DFT results

Within PBEsol, the hafnium niobium nitride HfNb₃N₄ (Pmm2, No. 25) is found to have an average volume per atom of 11 Å3/atom.
the Ag-Ga compound Ag₆Ga (C2/m, No. 12) was studied in MACE-MPA-0 (machine-learned potential), where its average volume per atom equals 18 Å3/atom.
Within r2SCAN, L12 Mn3Ge (Pm-3m) (-1% biaxial strain in the (001) plane) is found to have an average volume per atom of 13 Å3/atom.
MgCeSn (I4/mmm) (+2% biaxial strain in the (100) plane) was studied in r2SCAN, where its average volume per atom equals 29 Å3/atom.
Sr2Sc2O2S3 (C2/m) was studied in PBEsol, where its average volume per atom equals 19 Å3/atom.
Within BEEF-vdW, MoTiSiGe₃ (C2, No. 5) is found to have an average volume per atom of 15 Å3/atom.
Within HSE06, the indium gallium aluminum phosphide In₂GaAlP₄ (P3m1, No. 156) (under 2 GPa pressure) is found to have an average volume per atom of 22 Å3/atom.
Within SOGGA11, the W-Mo-Ni-Al compound WMoNiAl (F4̄3m, No. 216) is found to have an average volume per atom of 15 Å3/atom.
Within SCAN+rVV10, TiAs₂O₆Cl₂ (P3̄, No. 147) is found to have an average volume per atom of 19 Å3/atom.
germanium oxide (P1, No. 1) was studied in r2SCAN, where its average volume per atom equals 20 Å3/atom. When GeO2 (P42/mnm) is measured, the volume is 9.26 Å³/atom (diffraction).
Within PBEsol, the sodium lithium indium oxide Na₂Li₃InO₄ (C2, No. 5) is found to have an average volume per atom of 12 Å3/atom.
PtSTe (F4̄3m, No. 216) was studied in PET-OMat-S (machine-learned potential), where its average volume per atom equals 26 Å3/atom.
Within PBEsol, Sc₆Sn₂SiTe₃ (C2/m, No. 12) (under 2 GPa pressure) is found to have an average volume per atom of 23 Å3/atom.
CuAgTe₄O₁₀ (P1̄, No. 2) was studied in HSE06+D3(BJ), where its average volume per atom equals 14 Å3/atom.
Within HSE06, lithium aluminum iodide (I4̄, No. 82) is found to have an average volume per atom of 44 Å3/atom.
Within PET-OMat-S+D3(BJ) (machine-learned potential), MgZnO2 (Pmn21) is found to have an average volume per atom of 13 Å3/atom.
the Mg-Mn-Pt compound MgMnPt₂ (Cmmm, No. 65) was studied in PBEsol (remark: doubtful: it relaxed to a cell whose proportions differ from the given one's by over 8%), where its average volume per atom equals 15 Å3/atom.
Mg3ZnS2Se2 (C2) was studied in LDA, where its average volume per atom equals 23 Å3/atom.
Within r2SCAN, Cs3KBeBi2 (R3m) is found to have an average volume per atom of 51 Å3/atom.
tellurium(VI) oxide (R3̄c, No. 167) ((101̄0) in-plane biaxial strain of +1.6%) was studied in LDA, where its average volume per atom equals 12 Å3/atom. Experiment gives unstrained TeO3 (R-3c) a volume of 11.27 Å³/atom (diffraction).
Within SCAN+rVV10, the indium gallium nitride InGa₂N₃ (I4̄m2, No. 119) (uniaxially strained by +3% along [001]) is found to have an average volume per atom of 13 Å3/atom.
the aluminum gallium boride Al₂GaB₆ (R3̄m, No. 166) was studied in PET-MAD-S 1.6 (machine-learned potential), where its average volume per atom equals 9 Å3/atom.
Within bond-order (force field), hexagonal cadmium(II) selenide ((101̄0) in-plane biaxial strain of +1%) is found to have an average volume per atom of 28 Å3/atom. As measured, unstrained CdSe (P63mc) has a volume of 28.05 Å³/atom (diffraction).
Within r2SCAN, the calcium yttrium indium carbide CaY₂InC (P4/mmm, No. 123) is found to have an average volume per atom of 24 Å3/atom.